Hg2 Ni1 Pd1 [P4/mmm] was studied in r²SCAN (remark: doubtful), where its average Fermi velocity equals 4.660 10⁵ m/s. Within PBEsol, Al1 Cu1 Pt1 Ru1 [F-43m] is found to have an average Fermi velocity of 2.429 10⁵ m/s. Within HSE06, TaRh [P4/nmm] (remark: doubtful) is found to have an average Fermi velocity of 4.950 10⁵ m/s. Mo2GaC [P-6m2] (+0.75% shear strain between [1-100] and [11-20]) was studied in MS0, where its average Fermi velocity equals 3.825 10⁵ m/s. HfPd2In [P4/mmm] was studied in SCAN (remark: doubtful), where its average Fermi velocity equals 5.663 10⁵ m/s. Within r²SCAN, Ga1 Sr3 [P4/mmm] (remark: doubtful) is found to have an average Fermi velocity of 3.703 10⁵ m/s. Within v2-sregTM, Ir1 Ti1 [Pm-3m] (remark: doubtful) is found to have an average Fermi velocity of 2.863 10⁵ m/s. Au1 In1 Ni1 Pd1 [Pmmm] was studied in PBEsol (remark: doubtful), where its average Fermi velocity equals 4.161 10⁵ m/s. TiPo [P63/mmc] was studied in r²SCAN, where its average Fermi velocity equals 1.328 10⁵ m/s. Cu1 Hf1 Nb2 [P4/mmm] was studied in MS-PBEl (remark: doubtful), where its average Fermi velocity equals 2.770 10⁵ m/s. Within r2SCAN+SOC, Mo1 Ti1 [Fd-3m] (remark: doubtful) is found to have an average Fermi velocity of 3.940 10⁵ m/s. L12 FePd₃ was studied in r²SCAN (remark: doubtful), where its average Fermi velocity equals 3.746 10⁵ m/s. P [I4/mmm] was studied in HSE06+D3(BJ) (remark: doubtful), where its average Fermi velocity equals 14.91 10⁵ m/s. Within PBEsol+SOC, L12 Ni₃Sn is found to have an average Fermi velocity of 1.438 10⁵ m/s. Within HSE06, B2 YP (remark: doubtful) is found to have an average Fermi velocity of 5.129 10⁵ m/s. Within HSE06, SrLiSn [P-6m2] (remark: doubtful) is found to have an average Fermi velocity of 8.591 10⁵ m/s. Within PBEsol, Ba1 In3 [Pm-3m] (remark: doubtful) is found to have an average Fermi velocity of 6.708 10⁵ m/s. Ag1 Bi1 In1 [R3m] was studied in rMGGAC (remark: doubtful), where its average Fermi velocity equals 10.89 10⁵ m/s. Within vdW-DF3-opt2, In2 P1 Sb1 [P-4m2] (external pressure of 1.5 GPa) is found to have an average Fermi velocity of 9.649 10⁵ m/s. TiTe3 [P4/mmm] was studied in revTPSS (remark: doubtful), where its average Fermi velocity equals 6.015 10⁵ m/s. Within PBEsol, Pt3 Y1 [Pm-3m] (cell parameters taken from YSn₃) (remark: doubtful) is found to have an average Fermi velocity of 2.911 10⁵ m/s. Within optB88-vdW, L12 Fe3Pt [Pm-3m] (+1.5% uniaxial strain along [110]) is found to have an average Fermi velocity of 3.024 10⁵ m/s, a near-EF spin polarization of -56.71 % and a maximum local spin moment of 2.702 μ_B. As measured, unstrained Fe3Pt (Pm-3m) has an ordered moment of 2.7 μB (for Fe). Within LDA, Hf1 N1 [P6₃/mmc] (-0.75% [0001] uniaxial strain) (remark: doubtful) is found to have an average Fermi velocity of 4.984 10⁵ m/s. Bi2 Ga1 Sn1 [Fm-3m] was studied in LDA (remark: doubtful), where its average Fermi velocity equals 9.964 10⁵ m/s. Cu3 Pt1 [Pm-3m] (uniaxially strained by +3% along [110], zero transverse strain) was studied in rVV10 (remark: doubtful), where its average Fermi velocity equals 5.253 10⁵ m/s. Si [I4/mmm] was studied in HSE12s (remark: doubtful), where its average Fermi velocity equals 19.52 10⁵ m/s. Within LDA, δ-TiH₂ [Fm-3m] (+2% [110] uniaxial strain) (remark: doubtful) is found to have an average Fermi velocity of 2.310 10⁵ m/s. Within r²SCAN, Al1 Ga2 [I4/mmm] (cell parameters taken from InGa₂) (remark: doubtful) is found to have an average Fermi velocity of 11.12 10⁵ m/s. Ni3 Zn1 [I4/mmm] was studied in r2SCAN+rVV10, where its average Fermi velocity equals 2.636 10⁵ m/s, its near-EF spin polarization equals -65.61 % and its maximum local spin moment equals 0.694 μ_B. Within AM05, Ag1 Cu1 [P4/mmm] (remark: doubtful) is found to have an average Fermi velocity of 11.66 10⁵ m/s. Within PBEsol, Al1 In1 N1 Sb1 [P3m1] (remark: doubtful) is found to have an average Fermi velocity of 4.006 10⁵ m/s. Mo1 Nb2 Ru1 [P4/mmm] was studied in HSE12s (remark: doubtful), where its average Fermi velocity equals 5.653 10⁵ m/s.